| Formula | Space group | Case | Method | Remark | Result | measured |
|---|---|---|---|---|---|---|
| PrSeBr | P2_1/c, No. 14 | - | r2SCAN+rVV10 | - | ΔH_f -2.2 eV per atom | - |
| Mn3Al2Si3O12 garnet | - | - | r2SCAN+U | the magnetic order is undecided | site magnetic moment (max.) 4.36 μ_B; μ_0M 0.00 T; energy by which FM order is favored over the best competing order -3 meV per magnetic atom | - |
| Ca3Al2O6 | R3c | - | DFT-r2SCAN | - | mass density 3.02 g cm⁻³; energy relative to competing phases 40 meV/atom; E_coh per atom 6.02 eV per atom | Ca3Al2O6 (cubic, Pa-3): density = 3 g/cm³ (theoretical) |
| CaPtIn2 | Cmcm, No. 63 | - | the Boltzmann equation for a metal (on r2SCAN's electron-phonon coupling, with PBEsol's spin-orbit correction) | - | electron λ_mfp (300 K, r2SCAN, any SOC correction applied) 10.5 nm; intrinsic (phonon-limited) resistivity ρ_e-ph at T = 300 K (r²SCAN plus SOC correction, if any) 17.17 uOhm cm; r2SCAN resistivity of a square wire of width 8 nm at 300 K, including any spin-orbit correction 28.8 uOhm cm; Drude scattering time τ at 300 K 13.7 fs; resistivity along the most resistive direction divided by that along the least resistive (r²SCAN, any spin-orbit correction included) 2.06; phonon-limited resistivity at 300 K along the most conductive direction (r2SCAN, with any spin-orbit correction) 13.43 uOhm cm | - |
| Al3O3N | R-3m, No. 166 | - | DFT-HSE06 | - | a-axis lattice thermal conductivity at 300 K (BTE, HSE06) 40.24 W/m·K; HSE06 phonon thermal conductivity in the b direction at 300 K from Boltzmann transport theory 40.24 W/m·K; c-axis κ_l at T = 300 K obtained by solving the BTE at the HSE06 level 44.33 W/m·K; HSE06 BTE mean free path Λ_50 at 50% thermal conductivity accumulation at 300 K 100.2 nm; direction-averaged LTC in the isotopically pure limit at 300 K (phonon BTE at the HSE06 level) 41.64 W/m·K; 4ph share of the total scattering rate of heat-carrying phonons at 300 K (HSE06 phonon BTE) 3.0 % | - |
| Pd4SnSb3(013) surface | Imm2, No. 44 | - | DFT-r2SCAN | - | γ_surf 0.9 J m-2 | - |
| Nb3Te2 | I4/mmm, No. 139 | - | r2SCAN with the coupling to phonons | - | Sommerfeld constant γ from r2SCAN 8.58 mJ/(mol K²) | - |
| V3Cr2B6 | Cmmm, No. 65 | - | DFT-PBEsol | - | shear modulus μ 240 GPa; E 570 GPa | - |
| rhombohedral LaGaO3 | R-3c | - | DFT-r2SCAN | - | calculated smallest direct gap 4.58 eV | LaGaO3 (Pnma): band gap = 4.4 eV |
| Ti2Sn3O10 | Cmm2 | - | r2SCAN, of the electrons alone, at long wavelengths | - | double refraction 0.161; optical refractive index 2.244 | - |
| Si2Te3 | P-31m | - | Eliashberg theory (on r2SCAN's linear response, with PBEsol's spin-orbit correction) | - | Sommerfeld constant from r2SCAN with any spin-orbit coupling correction included 12.17 mJ/(mol K²); anisotropic Eliashberg Tc with the r2SCAN functional (incl. SOC correction, if any) 4.3 K; r2SCAN electron-phonon coupling constant λ including any spin-orbit correction 0.77; superconducting critical temperature T_c (isotropic Migdal–Eliashberg, r2SCAN, with any spin–orbit coupling correction) 3.9 K; clean-limit λ_L (r2SCAN, SOC-corrected where applicable) 117 nm; intrinsic coherence length ξ_0 (r²SCAN, SOC-corrected where applicable) 60 nm | - |
| Ag2CuAsO4 | P1 | - | an independent-particle absorption spectrum (r2SCAN, shifted to HSE06's gap) | - | calculated absorption onset relative to the band gap 0.61 eV; birefringence at 589 nm 0.387; n(589 nm) 2.45 | - |
| Fe3Pt4Ga | Pmmm, No. 47 | - | DFT-r2SCAN | - | site magnetic moment (max.) 3.33 μ_B; μ_0M 1.11 T; absolute spin polarisation at the Fermi level 52 %; energy by which FM order is favored over the best competing order 20 meV per magnetic atom | - |
| Ca5Ni2Sb | I4/mcm, No. 140 | - | DFT-r2SCAN | - | atomic volume 27 Å³ per atom | - |
| Ba3Ag3Zn(113) surface | C2/m, No. 12 | - | DFT-r2SCAN | - | γ_surf 0.5 J m-2 | - |
| Cd3ZnSe4 | P-43m | - | HSEsol | - | ε_∞ 6.28; frequency of the lowest Γ-point optical mode 46 cm^-1; maximum zone-center phonon frequency with LO-TO splitting 224 cm^-1 | - |
| K2CuTaSe4 | Fddd | - | DFT-HSE06 | - | calculated smallest direct gap 2.97 eV | - |
| Lu3Pt2Ga9 | Imm2 | - | DFT-r2SCAN | - | electrical resistivity at 300 K 50 uOhm cm | - |
| Ti3Zn2O(210) surface | P4_132, No. 213 | - | r2SCAN+rVV10 | - | γ_surf 2.3 J m-2 | - |
| Zr3In | Pm-3m | - | revTPSS | - | mass density 7.45 g cm⁻³; DOS at the Fermi level 0.68 per eV per atom | - |
| ZrTaSi | I4/mmm, No. 139 | - | DFT-r2SCAN | - | atomic volume 18 Å³ per atom | - |
| Cs2PtF6(01-11) surface | P-3m1, No. 164 | - | r2SCAN+rVV10 | - | γ_surf 0.3 J m-2 | - |
| Na4ZnP2 | R-3m, No. 166 | - | r2SCAN+rVV10 | - | bulk modulus K 27 GPa | - |
| MoPd7 | Fm-3m | - | DFT-r2SCAN | - | site magnetic moment (max.) 1.03 μ_B; μ_0M 0.13 T; absolute spin polarisation at the Fermi level 20 %; energy by which FM order is favored over the best competing order 19 meV per magnetic atom | - |
| Li2EuSiS4 | I-42m, No. 121 | - | DFT-r2SCAN | - | phonon mean-free-path at a normalised accumulated thermal conductivity of 0.5 at 300 K (Peierls–Boltzmann equation, r²SCAN) 24.2 nm; Γ_4ph/Γ_total of heat-carrying phonons at 300 K (r2SCAN, BTE) 8.2 % | - |
| Li2Cu7Ga3 | I4/mmm, No. 139 | - | DFT-r2SCAN | - | ΔH_f -0.2 eV per atom | - |
| Hf3GaC | Cmcm | (010) surface | DFT-r2SCAN | - | electron work function 4.9 eV | - |
| GaAl2Te3 | C2/m, No. 12 | - | DFT-HSE06 | - | calculated smallest direct gap 2.28 eV; mass density 4.09 g cm⁻³; energy relative to competing phases -1 meV/atom | - |
| Al8SiO14 | Pmc2_1, No. 26 | - | DFT-r2SCAN | - | bulk modulus K 124 GPa | - |
| YHfSn | I4/mmm, No. 139 | - | DFT-r2SCAN | - | shear modulus μ 45 GPa; E 114 GPa | - |
| Ag2MgGeTe4 | I-4, No. 82 | temperature: 600, bands: hse06, carriers: electrons, doping: 19 | AMSET without the carriers' screening of phonons (r2SCAN's bands fitted to HSE06's, with spin-orbit coupling) | - | Fröhlich scattering rate for electrons in the pristine material at 600 K 45.3 per ps; Seebeck coefficient calculated with AMSET at 600 K and an electron concentration of 10¹⁹ cm⁻³ -317 uV/K | - |
| AgZn2GaS4 | I-42m, No. 121 | temperature: 300 | Boltzmann equation in the hybrid HSE06 | - | orientationally averaged κ_ph at T = 300 K from the BTE with HSE06 force constants 5.69 W/m·K; lattice thermal conductivity along the least conductive direction at 300 K (BTE, HSE06) 5.31 W/m·K; ratio of largest to smallest principal lattice thermal conductivity at 300 K from the phonon Boltzmann equation at the HSE06 level 1.11; HSE06-BTE average phonon linewidth normalized by frequency at 300 K 1.80 %; ratio of coherences' conductivity κ_C to total lattice thermal conductivity at 300 K (Boltzmann equation, HSE06) 2.00 % | - |